compound; space group; system; functional; remark; result; measured
In₄P₃As; P3m1; under uniaxial strain of +0.8% in the [0001] direction; vdW-DF3-opt2; -; "strain-induced change in total energy 0.469 meV atom⁻¹; σ (uniaxial, tension positive) 0.751 GPa"; -
Cd₂ZnMg₂O₅; Imm2; -; r2SCAN meta-GGA; doubtful; "ε∞ (isotropic average) 4.141; n∞ (orientational average) 2.035"; -
ScCsTe₂; C2/c; -; GAM; -; electron effective mass m* 1.80 m0; -
Si₂Ge₃C; Imm2; -0.5% (001) biaxial strain; MACE-MPA-0 (machine-learned potential); -; volume per atom 17.6 Å³/atom; -
Ba8SbAs3; Amm2; -; r2SCAN+SOC; -; calculated band gap 0.00 eV; -
Co₂ScSi₂; I4/mmm; -; SCAN; -; formation energy from the elements -0.78 eV atom⁻¹; -
HgIn4Sb4S; R3m; -; HSE06 hybrid DFT; -; calculated band gap 0.18 eV; -
Si₅C₃Ge₂; I-4m2; +1.6% biaxial strain parallel to (001), zero out-of-plane strain; PET-OMAD-S (machine-learned potential); without LO-TO splitting; top zone-centre optical mode 695 1/cm; -
MgLa2SiO6; I4/m; +2.4% biaxial strain in the (001) plane, other dimensions held; r2SCAN meta-GGA; -; "min. optical phonon freq. at Γ (imag. as negative) -77.29 1/cm; ε∞ (isotropic average) 4.351; n∞ (orientational average) 2.086; birefringence (ne − no) 0.029"; -
CoMo; P4/mmm; -; BEEF-vdW; -; "electronic DOS in a window of about ±0.2 eV centered on the Fermi energy 0.690 states/eV per atom; average Fermi velocity 5.037 10⁵ m/s"; -
zinc-blende lithium iodide; F-43m; -; HSE06+BSE; -; "binding energy of the lowest Q = 0 exciton 0.544 eV; energy of the lowest optically active exciton 4.864 eV; n at 589 nm including e–h interaction 2.042"; LiI (Fm-3m): refractive index 1.955 (at 589.3 nm)
ZnNi₆Ta; P-6m2; -; PET-OMat-S (machine-learned potential); -; bulk elastic modulus 195 GPa; -
InPdHf; Cmcm; -; DFT (PBEsol); -; "electronic DOS in a window of about ±0.2 eV centered on the Fermi energy 0.582 states/eV per atom; shear modulus (VRH average) 45.06 GPa; Young's modulus E in the Hill approximation 121.5 GPa; intraband plasma frequency ωp (isotropic average) 3.867 eV; directionally averaged resistivity–mean free path product 14.89 10⁻¹⁶ Ω m²; Poisson's ratio (Hill) 0.347"; -
GaNi₂Co; P4/mmm; under uniaxial strain of -3% in the [001] direction; DFT (PBEsol); -; calculated band gap 0.00 eV; -
V₂NbTa₄; Cmmm; -; DFT (PBEsol); -; "electronic DOS in a window of about ±0.4 eV centered on the Fermi energy 0.986 states/eV per atom; shear modulus (VRH average) 64.01 GPa; Young's modulus E in the Hill approximation 173.6 GPa; largest normal-mode wavenumber at the simulation cell's Brillouin-zone center 332.8 1/cm; Ta₄V₃–Ta₄Nb₃ mixing energy (P6/mmm endmembers as reference) -1.924 meV atom⁻¹; Poisson's ratio (Hill) 0.356"; -
Ti₄HfS₁₀; C2/m; -0.8% (001) biaxial strain; r2SCAN+rVV10; -; "d_max from S to its first coordination shell 2.529 Å; ε⊥ (normal to the (001) plane) 0.645 %"; -
rock-salt scandium monoselenide; -; -; WC+SOC; -; "electronic DOS in a window of about ±0.2 eV centered on the Fermi energy 0.632 states/eV per atom; average Fermi velocity 6.365 10⁵ m/s"; -
Hg₄CdSe₄Te; Imm2; -; PET-OMat-S (machine-learned potential); without LO-TO splitting; top zone-centre optical mode 160 1/cm; -
BaLa2Ru; R3m; -; r2SCAN meta-GGA; -; volume per atom 39.1 Å³/atom; -
AgTiZr; I4mm; -; DFT (PBEsol); -; volume per atom 18.6 Å³/atom; -
Ni₅SiAs; P4/mmm; -; LAK; -; formation energy from the elements -0.26 eV atom⁻¹; -
ZnHg3Se4; I-42m; -; DFT (PBEsol); -; bulk elastic modulus 55 GPa; -
PbCd3Se2S2; C2; -; LAK; -; direction-averaged hole mass mh (harmonic mean) 1.218 m0; -
Ga₂NbTi₃N₂; P3m1; -; rev-vdW-DF2; doubtful: it includes the strain energy of another functional's geometry; formation energy from the elements -1.21 eV atom⁻¹; -